Relaxed structures from a DFT study of interstitial Pt in GeO2 (P42/mnm)

They can include metastable forms and reference structures, such as a clean host or a free molecule. Learned potentials proposed many of the starting structures, and made any amorphous part.

A periodic cell (Ge78O156Pt, charge +4), relaxed in r2SCAN with forces of up to 0.17 eV/Å left:
235
Lattice="0 13.235 2.8701 -13.235 0 2.8701 8.8233 4.4117 11.4803" pbc="T T T"
O -5.269 0.868 1.43
Ge -2.267 2.284 1.439
O -0.916 5.313 1.449
O -0.902 0.89 1.463
O 1.368 1.388 2.794
O -3.074 1.373 2.864
O -7.381 1.456 2.867
O -5.721 3.101 2.867
O -1.357 3.087 2.863
Ge -4.402 4.44 2.875
Ge -0.047 4.471 2.897
O -3.085 5.771 2.874
O 1.333 5.775 2.876
O -5.738 7.461 2.867
O -1.378 7.454 2.875
Ge -4.421 8.792 2.865
Ge -0.056 8.758 2.873
O -3.103 10.132 2.873
O -1.444 11.777 2.873
O -9.713 0.813 4.155
O 0.881 12.43 4.155
Ge -2.215 2.223 4.309
Ge 2.198 2.216 4.309
Ge -6.549 2.278 4.335
Ge -11.08 2.495 4.346
O -7.939 3.576 4.303
O -3.549 3.564 4.309
O 0.851 3.559 4.286
O -12.43 3.682 4.306
O -9.676 5.269 4.31
O -5.258 5.258 4.324
O -0.878 5.277 4.331
Ge -11.029 6.616 4.305
Ge -6.567 6.597 4.315
Ge -2.225 6.603 4.321
Ge 2.212 6.6 4.314
O -7.907 7.919 4.291
O -3.543 7.951 4.311
O 0.86 7.959 4.312
O -9.628 9.55 4.303
O -5.245 9.643 4.326
O -0.88 9.655 4.308
Ge -6.557 10.948 4.301
Ge -2.269 10.951 4.339
O -3.556 12.365 4.311
O -7.52 1.361 5.69
O -1.344 3.064 5.742
O 3.072 3.055 5.733
O 1.343 5.747 5.743
O -10.15 7.447 5.743
O 3.071 7.453 5.749
Ge -8.736 8.706 5.743
Ge -0.039 8.773 5.75
O -11.917 10.097 5.74
O -7.465 10.138 5.744
O -10.042 11.573 5.739
O -5.786 11.895 5.74
O -1.308 11.879 5.695
Pt -11.03 13.232 5.74
Ge -4.399 13.247 5.739
Ge -8.381 13.266 5.736
O -10.131 3.089 5.758
O -5.741 3.07 5.775
Ge -4.381 4.41 5.76
Ge 0.004 4.399 5.75
Ge -8.774 4.452 5.751
O -7.442 5.761 5.752
O -3.066 5.754 5.761
O -5.729 7.451 5.758
O -1.36 7.452 5.752
Ge -4.387 8.768 5.758
O -3.074 10.155 5.776
O 1.301 10.153 5.753
Ge -0.004 13.284 5.758
O 3.541 9.677 7.143
O 0.878 12.409 7.135
Ge -6.632 2.193 7.179
O -3.535 3.548 7.194
O 0.86 3.546 7.18
O -7.952 3.554 7.179
O 5.289 3.556 7.19
O -9.666 5.268 7.181
O -5.247 5.252 7.196
O -0.858 5.253 7.19
O 3.55 5.255 7.182
Ge -6.569 6.584 7.204
Ge -2.193 6.592 7.198
Ge 2.201 6.602 7.179
O -7.909 7.916 7.199
O -3.527 7.942 7.198
O 0.851 7.952 7.18
O -9.633 9.55 7.177
O -5.242 9.642 7.179
O -0.866 9.671 7.174
Ge -10.979 10.739 7.212
Ge -6.553 10.952 7.182
Ge -2.184 11.037 7.18
Ge 2.202 11.035 7.169
O -7.929 12.349 7.198
O -3.542 12.382 7.16
O -5.274 14.099 7.171
O -0.855 14.116 7.164
O -10.201 11.857 8.528
O -5.744 3.055 8.618
O -1.342 3.054 8.625
O 3.064 3.057 8.616
Ge -8.814 4.407 8.62
Ge -4.398 4.391 8.626
Ge -0.001 4.396 8.614
Ge 4.404 4.408 8.616
O -7.456 5.744 8.631
O -3.059 5.743 8.64
O 1.333 5.744 8.622
O 5.751 5.767 8.625
O -5.732 7.462 8.636
O -1.336 7.456 8.631
O 3.055 7.465 8.61
Ge -8.782 8.757 8.635
Ge -4.375 8.805 8.623
Ge -0.001 8.822 8.61
Ge 4.376 8.84 8.598
O -7.481 10.159 8.599
O -3.056 10.179 8.611
O 1.335 10.188 8.59
O -5.752 11.877 8.596
O -1.334 11.9 8.598
O 3.059 11.901 8.581
Ge -8.828 13.2 8.618
Ge -4.406 13.236 8.604
Ge 0 13.248 8.605
Ge 4.398 13.253 8.596
O -3.065 14.587 8.605
O 1.342 14.59 8.595
Ge 2.183 6.607 10.04
Ge 6.552 6.692 10.039
O 0.864 7.973 10.046
O 5.241 8.001 10.041
O -5.279 9.689 10.019
O -0.853 9.692 10.041
O 3.527 9.703 10.023
Ge -6.625 11.033 10.031
Ge -2.202 11.042 10.041
Ge 2.192 11.052 10.022
O -7.982 12.374 10.028
O -3.551 12.389 10.038
O 0.858 12.391 10.03
O 5.246 12.392 10.025
O -9.712 14.08 9.999
O -5.289 14.09 10.031
O -0.861 14.098 10.04
O 3.534 14.096 10.027
Ge -2.204 15.434 10.045
Ge 2.203 15.445 10.045
O 0.854 3.528 10.057
O -3.524 3.564 10.092
O -0.879 5.235 10.085
O -5.253 5.27 10.064
O 3.54 5.262 10.061
Ge -6.61 6.612 10.061
Ge -2.204 6.609 10.052
O -7.956 7.956 10.072
O -3.542 7.966 10.079
O 3.073 7.49 11.444
O 5.74 14.574 11.446
Ge -4.407 4.444 11.473
Ge 0.003 4.36 11.463
Ge 4.398 4.397 11.482
O 5.785 5.75 11.481
O 1.306 5.766 11.526
O -5.755 7.486 11.493
O -1.301 7.491 11.467
O 7.464 7.506 11.477
Ge -4.454 8.887 11.456
Ge 0.039 8.871 11.47
Ge 4.388 8.877 11.462
O -7.503 10.183 11.456
O -3.072 10.191 11.471
O 1.36 10.191 11.468
O 5.73 10.193 11.463
O -5.779 11.901 11.46
O -1.344 11.897 11.477
O 3.065 11.89 11.46
O 7.442 11.884 11.469
Ge -4.421 13.239 11.471
Ge -0.005 13.245 11.47
Ge 4.38 13.234 11.461
O -7.491 14.59 11.474
O -3.072 14.589 11.488
O 1.344 14.58 11.478
O -3.035 5.787 11.563
O -5.307 5.296 12.893
Ge 2.269 6.695 12.882
Ge -2.256 6.906 12.878
O 0.88 7.99 12.912
O 5.244 8.001 12.895
O -3.602 8.094 12.913
O -5.326 9.729 12.891
O -0.86 9.685 12.908
O 3.544 9.693 12.91
Ge -2.213 11.044 12.906
Ge 2.226 11.04 12.899
Ge 6.568 11.047 12.906
Ge -6.667 11.062 12.888
O -3.569 12.377 12.909
O 0.878 12.367 12.889
O 5.258 12.386 12.898
O -5.284 14.091 12.913
O -0.851 14.084 12.934
O 3.549 14.08 12.912
O 7.939 14.068 12.917
Ge -2.197 15.428 12.911
Ge 2.214 15.421 12.912
Ge 6.548 15.365 12.885
Ge -6.603 15.452 12.913
O 5.273 16.78 12.919
O -0.883 5.214 13.067
Ge -4.499 8.938 14.347
Ge 0.057 8.887 14.348
O -3.085 10.197 14.347
O 1.378 10.19 14.346
O -1.334 11.869 14.344
Ge -4.461 13.193 14.34
Ge 0.048 13.173 14.323
O -3.103 14.556 14.334
O -3.193 6.072 14.352
O -1.318 7.548 14.351
O 1.357 14.557 14.358
O -5.716 16.284 14.4
O -1.368 16.256 14.426
O 3.073 16.271 14.357
Ge 8.38 17.614 14.355
Ge -2.153 15.15 15.745
O -3.558 12.376 15.78
O 0.901 16.755 15.758
O -3.524 16.833 15.936

A periodic cell (Ge78O156Pt, charge +2), relaxed in r2SCAN with forces of up to 0.12 eV/Å left:
235
Lattice="0 13.235 2.8701 -13.235 0 2.8701 8.8233 4.4117 11.4803" pbc="T T T"
O -0.864 0.857 1.433
Ge -2.198 2.214 1.439
O -0.865 5.269 1.425
O -5.268 0.872 1.457
O 1.323 1.318 2.826
O 1.294 5.812 2.82
Ge -0.02 8.851 2.849
Ge -13.226 0.007 2.872
O -7.466 1.338 2.863
O -11.877 1.351 2.874
O -3.062 1.353 2.869
O -5.747 3.072 2.865
O -1.336 3.072 2.878
Ge -4.394 4.42 2.866
Ge -0.003 4.422 2.858
O -3.028 5.753 2.875
O -1.345 7.489 2.865
Ge -4.411 8.826 2.871
O -3.062 10.167 2.88
O -1.347 11.896 2.879
O -9.677 5.282 4.229
Ge 2.114 6.76 4.19
O -9.664 0.868 4.309
Ge 2.108 2.114 4.259
Ge -11.013 2.217 4.29
Ge -6.601 2.192 4.275
Ge -2.21 2.2 4.3
O -7.956 3.534 4.257
O 0.87 3.544 4.298
O -12.364 3.563 4.307
O -3.524 3.565 4.298
O -5.235 5.289 4.296
O -0.781 5.31 4.333
Ge -11.029 6.632 4.261
Ge -6.605 6.622 4.29
Ge -2.196 6.634 4.301
O -7.977 7.956 4.306
O -3.554 7.962 4.303
O 0.779 7.98 4.319
O -9.652 9.726 4.287
O -5.262 9.691 4.303
O -0.871 9.71 4.29
Ge -6.613 11.031 4.307
Ge -2.221 11.043 4.305
O -3.554 12.381 4.322
O 0.848 12.365 4.304
Ge -8.803 4.411 5.629
O 2.949 2.898 5.739
O -5.689 3.052 5.687
O -1.346 3.054 5.741
Ge -4.376 4.432 5.726
Ge -0.002 4.357 5.739
O -7.407 5.729 5.715
O 1.652 5.654 5.741
O -3.025 5.755 5.74
O -5.752 7.499 5.726
O -1.361 7.51 5.737
O -10.274 7.635 5.668
O 2.989 7.594 5.742
Ge -4.406 8.833 5.736
Ge -8.818 8.852 5.727
Ge -0.058 8.887 5.737
O -11.88 10.163 5.739
O -7.458 10.165 5.744
O -3.064 10.168 5.738
O 1.346 10.161 5.731
O -10.174 11.897 5.74
O -5.754 11.894 5.74
O -1.361 11.881 5.742
Ge -8.822 13.232 5.737
Ge -4.41 13.242 5.746
Ge -0.031 13.212 5.73
O -10.175 3.05 5.756
O -9.687 5.508 6.738
O -7.862 3.48 6.992
Ge -6.468 2.171 7.093
O -0.783 5.31 7.146
Ge -6.579 6.645 7.147
O -3.552 3.546 7.172
O 0.867 3.544 7.183
O -5.246 5.276 7.17
Ge -2.195 6.635 7.171
O -7.997 7.944 7.176
O -3.556 7.962 7.172
O 0.776 7.982 7.159
O -9.661 9.717 7.171
O -5.264 9.688 7.176
O -0.874 9.708 7.188
O 3.569 9.72 7.183
Ge -11.027 11.043 7.169
Ge -6.602 11.037 7.171
Ge -2.227 11.029 7.173
Ge 2.182 11.025 7.167
O -7.965 12.364 7.173
O -3.55 12.372 7.169
O 0.837 12.362 7.167
O -5.254 14.09 7.176
O -0.872 14.084 7.169
Ge 2.112 6.762 7.291
O 5.368 3.482 7.358
O 3.553 5.521 7.612
O -5.763 3.064 8.608
O -1.348 3.075 8.601
O 3.056 3.056 8.594
Ge -8.571 3.317 8.609
Ge -4.384 4.427 8.608
Ge -0.004 4.423 8.622
Pt -9.329 5.481 8.61
O -7.388 5.746 8.61
O 5.827 5.73 8.635
O -3.03 5.752 8.6
O -5.755 7.492 8.61
O -1.351 7.489 8.611
Ge -4.406 8.826 8.609
Ge -0.029 8.847 8.631
Ge -8.807 8.881 8.612
Ge 4.415 8.853 8.626
O -7.457 10.185 8.617
O -3.07 10.167 8.609
O 1.34 10.16 8.609
O -10.175 11.895 8.618
O -5.752 11.898 8.613
O -1.369 11.88 8.61
O 3.027 11.883 8.611
Ge -8.809 13.231 8.601
Ge -4.392 13.218 8.596
Ge -0.043 13.199 8.611
Ge 4.348 13.174 8.61
O -7.417 14.543 8.592
O 1.282 14.528 8.61
O -3.068 14.579 8.613
Ge 4.427 4.415 8.721
O 1.292 5.814 8.659
O 2.954 7.642 8.685
O -3.554 3.549 10.043
O 0.866 3.562 10.044
O -5.249 5.276 10.044
Ge -2.199 6.625 10.048
O -7.998 7.947 10.049
O -3.553 7.961 10.043
O 5.262 7.964 10.044
O -5.263 9.685 10.047
Ge -2.213 11.015 10.044
O -3.542 12.367 10.033
O 5.294 12.418 10.022
O -9.686 14.091 10.04
O 3.548 14.094 10.049
Ge -2.206 15.432 10.049
O -0.867 5.269 10.052
O 3.552 5.288 10.12
Ge -6.579 6.643 10.073
Ge 2.197 6.639 10.091
Ge 6.63 6.622 10.06
O 0.827 7.972 10.058
O -0.87 9.696 10.054
O 3.582 9.733 10.061
Ge -6.592 11.034 10.051
Ge 2.189 11.019 10.058
O -7.941 12.414 10.066
O 0.839 12.361 10.051
O -5.25 14.055 10.065
O -0.87 14.084 10.055
Ge 2.108 15.349 10.091
Ge -4.381 4.43 11.492
Ge 0 4.412 11.485
Ge 4.411 4.429 11.525
O -3.055 5.765 11.479
O 1.341 5.767 11.499
O 5.768 5.763 11.492
O -5.752 7.497 11.494
O -1.351 7.483 11.483
O 3.061 7.504 11.499
O 7.483 7.482 11.486
Ge -4.4 8.827 11.483
Ge -0.004 8.824 11.478
Ge 4.421 8.838 11.483
O -7.465 10.184 11.477
O -3.07 10.173 11.479
O 1.352 10.166 11.487
O 5.766 10.186 11.474
O -5.739 11.89 11.482
O -1.367 11.886 11.476
O 3.061 11.905 11.475
Ge -4.357 13.194 11.48
Ge -0.026 13.207 11.49
Ge 4.426 13.233 11.489
O 5.812 14.548 11.498
O -3.065 14.582 11.484
O 1.324 14.554 11.525
O -7.618 14.805 11.479
O -5.246 5.283 12.924
O -0.856 5.271 12.917
Ge -2.2 6.619 12.916
Ge 2.209 6.626 12.921
O -3.548 7.965 12.917
O 0.86 7.965 12.904
O 5.283 7.976 12.913
O -5.264 9.686 12.915
O -0.857 9.69 12.895
O 3.576 9.702 12.918
Ge -6.601 11.029 12.916
Ge -2.2 11.02 12.909
Ge 2.216 11.035 12.912
Ge 6.625 11.034 12.912
O -3.542 12.369 12.921
O 0.849 12.365 12.918
O 5.268 12.369 12.919
O -5.255 14.058 12.891
O -0.863 14.095 12.915
O 3.572 14.11 12.91
O 7.968 14.104 12.906
Ge -2.196 15.445 12.917
Ge 6.625 15.437 12.945
Ge 2.221 15.454 12.932
Ge -6.472 15.408 12.996
O 5.272 16.775 12.966
O -1.338 7.481 14.339
Ge -4.408 8.823 14.347
Ge 0.009 8.831 14.307
O -3.069 10.175 14.334
O 1.367 10.166 14.339
O -5.76 11.903 14.344
O -1.353 11.906 14.33
O 3.061 11.905 14.345
Ge 0.008 13.244 14.348
O -3.07 14.587 14.346
O 1.363 14.58 14.348
O -1.349 16.308 14.345
Ge -4.394 13.223 14.357
O -5.697 16.292 14.401
O 3.07 16.309 14.364
O -3.573 12.378 15.775
Ge -2.201 15.446 15.782
O -3.533 16.798 15.795
O 0.858 16.783 15.786

A periodic cell (Ge78O156Pt), relaxed in r2SCAN:
235
Lattice="0 13.235 2.8701 -13.235 0 2.8701 8.8233 4.4117 11.4803" pbc="T T T"
O -5.276 0.874 1.433
O -0.921 0.919 1.437
Ge -2.249 2.242 1.436
O -0.868 5.279 1.437
O -11.852 1.333 2.871
O 1.35 1.343 2.857
O -7.377 1.436 2.871
O -3.091 1.366 2.876
O -5.735 3.108 2.872
O -1.373 3.083 2.874
Ge -4.399 4.436 2.876
Ge -0.018 4.414 2.873
O -7.461 5.747 2.864
O 1.338 5.744 2.869
O -3.061 5.766 2.869
O -1.356 7.478 2.869
Ge -0.016 8.812 2.869
O -3.097 10.138 2.87
O -9.719 9.477 4.238
Ge -2.22 2.214 4.309
Ge 2.185 2.205 4.315
Ge -11.004 2.28 4.344
Ge -6.568 2.266 4.341
O -12.407 3.544 4.299
O 0.825 3.54 4.306
O -7.959 3.558 4.314
O -3.55 3.568 4.313
O -9.672 5.267 4.306
O -5.255 5.28 4.314
O -0.87 5.276 4.308
Ge -11.034 6.601 4.299
Ge -6.604 6.601 4.31
Ge -2.205 6.621 4.308
Ge 2.198 6.606 4.309
O -7.937 7.92 4.3
O -3.56 7.949 4.306
O 0.847 7.953 4.31
O -5.273 9.659 4.308
O -0.879 9.683 4.305
Ge -6.604 10.997 4.299
Ge -2.26 11 4.325
O 0.614 12.321 4.307
O -3.593 12.369 4.314
O -9.546 1.083 4.425
O -1.358 3.065 5.744
O 3.043 3.068 5.745
Ge -0.014 4.409 5.74
O -7.456 5.737 5.746
O 1.332 5.745 5.737
O -3.059 5.764 5.747
O -10.168 7.432 5.739
O -5.748 7.455 5.749
O -1.356 7.481 5.742
Ge -8.809 8.767 5.74
Ge -4.42 8.795 5.745
Ge -0.011 8.824 5.736
O -11.894 10.112 5.737
O -7.442 10.113 5.741
O 1.345 10.171 5.741
O -9.641 11.212 5.723
O -5.778 11.887 5.744
Pt -10.697 12.82 5.728
Ge -4.423 13.245 5.745
Ge -0.045 13.248 5.735
Ge -8.506 13.303 5.743
O -7.423 1.367 5.764
O -10.219 3.147 5.787
O -5.733 3.097 5.769
Ge -8.818 4.423 5.755
Ge -4.39 4.428 5.755
O 3.066 7.429 5.761
O -3.094 10.148 5.755
O -1.421 11.901 5.752
Ge -6.607 2.215 7.194
O -7.967 3.55 7.186
O 0.847 3.549 7.173
O 5.248 3.541 7.173
O -3.544 3.555 7.188
O -9.673 5.282 7.188
O -5.255 5.271 7.193
O -0.865 5.271 7.175
O 3.538 5.257 7.181
Ge -6.607 6.596 7.186
Ge -2.203 6.622 7.181
Ge 2.191 6.604 7.172
O -7.94 7.924 7.181
O -3.558 7.953 7.184
O 0.849 7.964 7.17
O -9.719 9.495 7.235
O -5.27 9.665 7.181
O -0.865 9.69 7.168
O 3.55 9.675 7.168
Ge -10.959 10.91 7.182
Ge -6.603 11 7.185
Ge -2.228 11.029 7.181
Ge 2.205 11.044 7.167
O -7.869 12.435 7.228
O -3.58 12.375 7.182
O 0.839 12.381 7.161
O -5.271 14.109 7.185
O -0.873 14.106 7.171
O -5.758 3.069 8.624
O -1.344 3.06 8.61
O 3.05 3.056 8.611
Ge -8.835 4.407 8.615
Ge -4.401 4.403 8.625
Ge -0.003 4.411 8.603
Ge 4.398 4.405 8.609
O -7.472 5.743 8.624
O -3.065 5.754 8.614
O 1.34 5.761 8.604
O 5.74 5.761 8.608
O -5.762 7.468 8.62
O -1.356 7.487 8.609
O 3.059 7.479 8.6
Ge -8.806 8.764 8.631
Ge -4.419 8.813 8.616
Ge -0.004 8.83 8.6
Ge 4.393 8.84 8.605
O -7.491 10.167 8.608
O -3.072 10.165 8.615
O 1.347 10.177 8.595
O -10.154 11.887 8.611
O -5.745 11.87 8.62
O -1.365 11.896 8.604
O 3.055 11.898 8.604
Ge -4.42 13.236 8.62
Ge -0.012 13.231 8.601
Ge 4.406 13.241 8.616
Ge -8.819 13.278 8.632
O -3.073 14.585 8.613
O 1.331 14.577 8.612
O 0.86 3.563 10.042
O -0.859 5.283 10.025
O 3.547 5.272 10.038
Ge -2.217 6.617 10.039
Ge 2.212 6.627 10.027
Ge 6.573 6.648 10.044
O -3.575 7.952 10.047
O 0.859 7.973 10.031
O 5.254 7.989 10.036
O -5.281 9.681 10.043
O -0.846 9.709 10.028
O 3.548 9.703 10.036
Ge -6.626 11.033 10.043
Ge -2.21 11.03 10.042
Ge 2.194 11.037 10.032
O -7.965 12.392 10.049
O 0.846 12.374 10.037
O 5.259 12.374 10.043
O -0.87 14.09 10.037
O 3.539 14.091 10.045
Ge -2.21 15.437 10.048
Ge 2.194 15.438 10.047
O -3.557 3.552 10.065
O -5.268 5.274 10.054
Ge -6.62 6.607 10.052
O -7.961 7.956 10.063
O -3.552 12.378 10.051
O -9.685 14.113 10.066
O -5.26 14.101 10.058
O -1.388 7.557 11.432
Ge -4.446 4.418 11.493
Ge 0.007 4.45 11.458
Ge 4.392 4.409 11.477
O -3.056 5.753 11.496
O 1.395 5.783 11.459
O 5.724 5.775 11.48
O -5.778 7.485 11.48
O 3.085 7.513 11.453
O 7.438 7.508 11.478
Ge -4.43 8.823 11.476
Ge 0.006 8.839 11.461
Ge 4.413 8.858 11.47
O -7.485 10.178 11.475
O -3.069 10.158 11.473
O 1.355 10.168 11.47
O 5.761 10.178 11.473
O -5.763 11.893 11.477
O -1.355 11.88 11.477
O 3.057 11.884 11.469
Ge -4.409 13.235 11.486
Ge -0.016 13.232 11.468
Ge 4.391 13.225 11.478
O -7.475 14.582 11.487
O -3.062 14.583 11.489
O 1.331 14.577 11.478
O 5.734 14.56 11.471
O -0.725 5.49 12.796
O -5.327 5.328 12.917
Ge -2.18 6.694 12.877
Ge 2.254 6.679 12.882
O -3.579 7.958 12.919
O 0.865 7.973 12.902
O 5.258 7.991 12.911
O -5.278 9.691 12.908
O -0.851 9.677 12.903
O 3.562 9.699 12.912
Ge -6.622 11.039 12.905
Ge -2.216 11.009 12.907
Ge 2.214 11.02 12.906
Ge 6.614 11.037 12.911
O -3.558 12.367 12.917
O 0.868 12.355 12.889
O 5.258 12.364 12.908
O -5.271 14.096 12.92
O -0.859 14.069 12.912
O 3.532 14.075 12.913
O 7.948 14.091 12.913
Ge -6.632 15.438 12.918
Ge -2.196 15.444 12.916
Ge 2.193 15.432 12.914
Ge 6.568 15.41 12.901
O 5.24 16.777 12.91
O -1.363 7.523 14.35
Ge -4.438 8.832 14.348
Ge 0.013 8.835 14.347
O -3.075 10.15 14.347
O -1.338 11.827 14.325
O -5.766 11.89 14.346
O 3.064 11.875 14.346
Ge 0.022 13.165 14.321
Ge 4.399 13.214 14.347
O -3.063 14.574 14.343
O -5.822 16.308 14.343
O -1.322 16.285 14.347
O 3.074 16.272 14.342
Ge -4.419 13.231 14.351
O 1.33 14.57 14.353
O 7.325 16.292 14.354
Ge 8.589 17.613 14.353
O 0.959 16.85 15.735
O -3.562 12.361 15.777
Ge -2.128 15.303 15.77
O -3.793 16.727 15.793

A periodic cell (Ge78O156Pt, charge +1, atomic moments summing to 0.9 μB), relaxed in r2SCAN with forces of up to 0.14 eV/Å left:
235
Lattice="0 13.235 2.8701 -13.235 0 2.8701 8.8233 4.4117 11.4803" pbc="T T T"
O -5.284 0.852 1.428
O -0.867 0.863 1.444
Ge -2.212 2.207 1.437
O -0.862 5.27 1.434
O -1.341 7.478 2.845
O -3.071 1.346 2.868
O -11.905 1.35 2.915
O -7.496 1.368 2.858
O 1.342 1.352 2.889
O -5.73 3.045 2.873
O -1.348 3.061 2.87
Ge -8.806 4.427 2.907
Ge -4.411 4.407 2.862
Ge -0.004 4.412 2.875
O -7.46 5.785 2.894
O -3.066 5.757 2.852
O 1.349 5.758 2.875
O -5.74 7.486 2.888
Ge -4.399 8.819 2.877
Ge 0.002 8.825 2.86
O -3.069 10.166 2.882
O -1.36 11.881 2.88
Ge -0.017 13.229 2.898
O -10.167 3.081 2.951
O -9.694 0.865 4.304
Ge -6.618 2.205 4.291
Ge -2.206 2.199 4.299
Ge 2.202 2.212 4.321
O -3.549 3.548 4.295
O -12.382 3.554 4.321
O -7.949 3.564 4.325
O 0.86 3.557 4.312
O -9.674 5.285 4.325
O -5.273 5.265 4.295
O -0.864 5.262 4.299
Ge -11.029 6.621 4.313
Ge -6.612 6.623 4.32
Ge -2.199 6.616 4.262
Ge 2.209 6.618 4.308
O -7.956 7.965 4.316
O -3.546 7.96 4.3
O 0.873 7.97 4.288
O -9.676 9.668 4.311
O -5.261 9.674 4.313
O -0.851 9.694 4.288
Ge -6.603 11.014 4.308
Ge -2.208 11.03 4.314
O -3.556 12.375 4.31
O 0.856 12.38 4.312
Ge -11.03 2.216 4.35
O -5.764 3.047 5.73
O -1.344 3.043 5.735
O 3.072 3.06 5.748
Ge -4.424 4.398 5.712
Ge -0.006 4.407 5.737
O -7.483 5.766 5.748
O -3.075 5.753 5.696
O 1.338 5.771 5.746
O -10.167 7.473 5.745
O -5.748 7.466 5.75
O -1.336 7.482 5.661
O 3.098 7.459 5.731
Ge -8.818 8.816 5.744
Ge -4.401 8.813 5.734
Ge 0.018 8.834 5.704
O -11.879 10.154 5.741
O -7.482 10.174 5.739
O -3.055 10.163 5.745
O 1.364 10.197 5.717
O -10.17 11.881 5.736
O -5.764 11.894 5.736
O -1.364 11.916 5.731
Ge -8.835 13.242 5.733
Ge -4.419 13.237 5.736
Ge -0.003 13.239 5.744
O -10.168 3.074 5.768
Ge -8.822 4.418 5.753
O -3.577 3.481 7.125
Ge -2.196 6.609 7.074
O 0.989 8.075 7.123
O -5.295 9.716 7.14
O -0.791 9.789 7.114
Ge 2.227 11.059 7.146
Ge -6.637 2.195 7.152
O 0.883 3.538 7.161
O 5.274 3.542 7.173
O -7.957 3.556 7.183
O -5.322 5.211 7.151
O -0.873 5.217 7.173
O -9.672 5.273 7.189
O 3.558 5.267 7.183
Ge -6.621 6.608 7.175
Ge 2.212 6.628 7.168
O -7.957 7.966 7.183
O -3.58 7.971 7.185
O -9.68 9.684 7.167
O 3.551 9.696 7.171
Ge -11.025 11.035 7.163
Ge -2.206 11.049 7.166
Ge -6.647 11.06 7.164
O -7.974 12.398 7.165
O -3.565 12.369 7.173
O 0.865 12.382 7.171
O -5.279 14.09 7.169
O -0.858 14.089 7.177
O -1.18 7.577 8.176
O -3.165 5.667 8.41
Ge -4.453 4.282 8.534
Ge 0.087 8.956 8.519
O -5.797 3.047 8.626
O -1.341 3.004 8.588
Ge 0.037 4.333 8.598
Ge -8.826 4.408 8.617
Ge 4.414 4.395 8.608
O -7.439 5.739 8.638
O 5.79 5.74 8.592
O 1.328 5.783 8.612
O -5.769 7.49 8.603
O 3.088 7.47 8.606
Ge -8.834 8.839 8.6
Ge 4.404 8.847 8.613
Ge -4.488 8.922 8.571
O -7.492 10.191 8.6
O -3.056 10.163 8.608
O 1.389 10.239 8.608
O -10.158 11.905 8.594
O -5.779 11.908 8.599
O -1.347 11.885 8.612
O 3.085 11.909 8.597
Ge -4.424 13.235 8.603
Ge 0.006 13.233 8.607
Ge -8.835 13.255 8.6
Ge 4.403 13.251 8.604
O -7.487 14.584 8.595
O -3.06 14.554 8.597
O 1.353 14.576 8.616
O 0.931 3.498 10.043
O -3.553 3.56 10.044
O -0.871 5.002 10.041
O 3.561 5.257 10.04
O -5.061 5.406 10.046
Ge -3.201 6.372 10.045
Ge 2.245 6.607 10.041
Pt -1.084 7.061 10.047
O -7.972 7.994 10.045
O 0.934 8.05 10.044
O 5.268 7.972 10.038
O -3.745 8.065 10.048
O -0.836 9.687 10.045
O 3.548 9.694 10.05
O -5.32 9.757 10.046
Ge -2.213 11.042 10.047
Ge -6.655 11.071 10.039
Ge 2.252 11.083 10.046
O -7.976 12.4 10.037
O -3.57 12.369 10.042
O 0.871 12.378 10.043
O 5.267 12.395 10.042
O -9.686 14.106 10.042
O -5.278 14.101 10.042
O -0.855 14.068 10.043
O 3.562 14.095 10.048
Ge -2.199 15.399 10.03
Ge 2.22 15.426 10.05
Ge 6.608 6.61 10.057
Ge -6.658 6.676 10.05
Ge 0.035 4.336 11.487
Ge 4.411 4.401 11.487
O 1.324 5.785 11.469
O 5.739 5.765 11.486
O -5.774 7.493 11.495
O 3.085 7.468 11.477
O 7.474 7.471 11.48
Ge 4.417 8.827 11.481
Ge -4.49 8.923 11.523
O -7.493 10.194 11.483
O -3.057 10.164 11.487
O 1.388 10.239 11.483
O 5.746 10.184 11.475
O -5.78 11.909 11.483
O -1.347 11.886 11.481
O 3.087 11.907 11.494
Ge -4.425 13.234 11.477
Ge 0.013 13.23 11.483
Ge 4.419 13.235 11.488
O -7.486 14.577 11.466
O -3.08 14.571 11.479
O 1.364 14.562 11.477
O 5.751 14.577 11.494
O 3.089 16.279 11.477
Ge -4.456 4.285 11.556
Ge 0.084 8.958 11.571
O -3.17 5.673 11.683
O -1.193 7.589 11.914
O -5.328 5.216 12.941
O -0.879 5.227 12.909
Ge 2.21 6.628 12.914
O -3.588 7.976 12.914
O 5.277 7.972 12.911
O 3.553 9.685 12.915
Ge -2.207 11.049 12.932
Ge 6.618 11.03 12.903
Ge -6.644 11.06 12.917
Ge 2.234 11.052 12.945
O -3.567 12.372 12.911
O 0.87 12.376 12.923
O 5.278 12.379 12.918
O -5.282 14.097 12.915
O -0.852 14.076 12.916
O 3.567 14.086 12.923
O 7.963 14.106 12.91
Ge -6.657 15.396 12.914
Ge -2.193 15.415 12.912
Ge 2.234 15.411 12.92
Ge 6.602 15.428 12.937
O 5.279 16.787 12.917
Ge -2.203 6.616 13.018
O 0.983 8.075 12.965
O -5.299 9.719 12.953
O -0.791 9.793 12.979
O -5.77 11.903 14.348
Ge -4.417 13.232 14.349
O -3.078 14.576 14.343
O -5.8 16.287 14.332
Ge -4.41 8.819 14.366
O -3.06 10.168 14.355
O -1.364 11.916 14.367
Ge 0.01 13.229 14.358
O 1.362 14.564 14.36
O -1.342 16.243 14.365
O 3.087 16.279 14.358
O -3.56 12.376 15.782
Ge -2.198 15.404 15.791
O -3.58 16.722 15.833
O 0.879 16.779 15.796
